DFT results

At the r²SCAN+rVV10 level, the (100) surface of spinel ZnGa2O4 (Fd-3m) shows an ionization potential (IP) of 6.3 eV. According to HSE06 hybrid DFT, Ag2AlBSe4 (I-4) has a ΔEf of -0.5 eV atom⁻¹. At the r2SCAN meta-GGA level, rhombohedral Pt3Ru2 (R-3m, rhombohedral) shows a K0 of 289 GPa. According to r2SCAN meta-GGA, monoclinic Zr4BN (P2/m, monoclinic) has a ΔEf of -0.9 eV atom⁻¹. According to r2SCAN meta-GGA, the tetragonal HfCaLi2F8 (112) surface (I-4, tetragonal) has a surface energy γ of 0.6 J m-2. According to r2SCAN meta-GGA, the orthorhombic Ga5Rh3Er2 (121) surface (Ibam, orthorhombic) has a work function of 3.4 eV. At the r2SCAN meta-GGA level, orthorhombic Zn2PtHf (Cmcm, orthorhombic) shows a ρ_calc of 12.94 g/cm3, an E_hull (compound itself excluded from the hull) of 18 meV/atom, a cohesive energy of the solid of 4.42 eV atom⁻¹ and a DOS at EF of 0.28 per eV per atom. At the r²SCANh level, orthorhombic Mg15PbSe8S8 (Fmm2, orthorhombic) shows a calculated energy gap including spin-orbit interaction of 2.66 eV, a ρ_calc of 3.03 g/cm3 and an E_hull (compound itself excluded from the hull) of 59 meV/atom. At the r2SCAN meta-GGA level, cubic V3Ti (Fm-3m, cubic) shows a V/N of 15 Å³/atom. According to the study of a defect in HSE06 (with r²SCAN+rVV10's lattice and size correction), an interstitial hydrogen atom (H_i) in double perovskite BiLaSr2O6 has a HSE06 defect acceptor level above the VBM of 2.59 eV, a HSE06 trap depth of the deepest defect level, relative to the nearest band edge of 1.08 eV, an interstitial H donor level below the CBM (HSE06) of 1.08 eV and a HSE06 ΔE_form(H_i, q = +1) at the top of the valence band with the chemical potential taken from H2 gas of -2.08 eV. According to the Bethe-Salpeter equation (on r²SCAN's bands, from G0W0's gap), tetragonal Ga2TeS2 (I4_1md, tetragonal) (gap: G0W0) has a calculated lowest dipole-allowed excitonic transition energy (using the G_0W_0 gap) of 3.55 eV. According to r2SCAN meta-GGA, tetragonal In2Ba3O6 (I4/mmm, tetragonal) has a K0 of 100 GPa. According to DFT (PBEsol), Ni2B (I4/mcm) has a ΔEf of -0.4 eV atom⁻¹. In the lab, Ni2B (I4/mcm) shows a formation enthalpy of -63.8 kJ/mol (tetragonal, 298 K). At the the study of a defect (r²SCAN, along one configuration coordinate) level, a substitutional silicon impurity at the niobium site (Si_Nb) in fergusonite NbLuO4 shows a full width at half maximum of the defect emission at room temperature of 0.73 eV and a defect Huang-Rhys factor S of 23.7. At the a hydrogen-like model (on r²SCAN+rVV10's band mass) level, an interstitial silver atom (Ag_i) in tetragonal Bi2Ca4O (I4/mmm, tetragonal) (remark: a hydrogen-like estimate) shows a donor ionisation energy (EC − ED) of 0.01 eV and a depth ΔE of the deepest defect level from the closer of Ec and Ev of 0.01 eV. At the r²SCAN+rVV10 level, the (120) surface of CdZnGa4S8 (P-4) shows a surface energy γ of 0.9 J m-2. According to r²SCAN+rVV10, Sc6Cu2Al (Immm) (remark: the magnetic order is undecided) has a maximum atomic magnetic moment μ_max of 0.06 μ_B, a magnetisation μ0M of 0.03 T, an absolute spin polarisation at the Fermi level of 6 % and an energy change from FM to the most stable non-FM ordering of 1 meV per magnetic atom. According to HSE06 hybrid DFT, MgZn2O3 (Imm2) has a calculated direct band gap of 3.19 eV, a ρ_calc of 4.73 g/cm3 and an E_hull (compound itself excluded from the hull) of 42 meV/atom. Experimentally, MgZn2O3 (alloy, P63mc) has a band gap of 3.99 eV (film, optical transmission). According to HSE06 hybrid DFT, hexagonal GdCl2 (P6_3/mmc, hexagonal) has a calculated band gap of 1.2 eV. According to r2SCAN meta-GGA, the trigonal Al3SiCN3 (11-21) surface (P3m1, trigonal) (remark: may be polar) has a surface energy γ of 3.0 J m-2. At the r²SCAN+rVV10 level, Sb2OSe2 (P4/nmm) shows a V/N of 22 Å³/atom. According to r2SCAN meta-GGA, a neutral scandium-site vacancy (V_Sc) in rhombohedral ScAg3Cl6 (R-3, rhombohedral) has a M_tot(with vacancy) − M_tot(pristine) of 3 μ_B. According to r2SCAN meta-GGA, tetragonal ScCeSb (I4/mmm, tetragonal) has a ρ_calc of 6.00 g/cm3 and a cohesive energy of the solid of 4.50 eV atom⁻¹. At the r2SCAN meta-GGA level, an interstitial aluminum atom (Al_i) in hexagonal Zr4GaN3 (P6_3/mmc, hexagonal) shows a net spin moment change of the simulation cell after inserting one aluminum atom of 0.00 μ_B. At the r2SCAN meta-GGA level, TiTa4B6 (Cmmm) shows a modulus of rigidity of 235 GPa and a Young's modulus (Y) of 556 GPa. At the r2SCAN meta-GGA level, Y3Ni7Ge4 (C2/m) shows a ΔEf of -0.6 eV atom⁻¹. At the r2SCAN meta-GGA level, tetragonal Gd2O6Se (I-42m, tetragonal) shows a magnetic moment per atom of 0.0 μB/atom. At the r2SCAN meta-GGA level, Nb3Au2 (I4/mmm) shows a V/N of 18 Å³/atom. When it is measured, the volume is 17.34 Å³/atom (diffraction). At the r²SCAN+U level, triclinic Ca3MgFe2C6O18 (P-1, triclinic) shows a ΔEf of -2.2 eV atom⁻¹. At the HSE06+D3 level, rhombohedral ordered GeTe0.5Se0.5 (R3m, rhombohedral) shows a V/N of 25 Å³/atom. At the r2SCAN meta-GGA level, hexagonal MoGe2 (P6_222, hexagonal) shows a ΔEf of -0.1 eV atom⁻¹. At the r²SCAN+U+rVV10 level, InVTe2O8 (P21/c) shows a ρ_calc of 5.48 g/cm3 and an E_hull (compound itself excluded from the hull) of 4 meV/atom. Measurements on it find a density of 5.391 g/cm³ (X-ray density).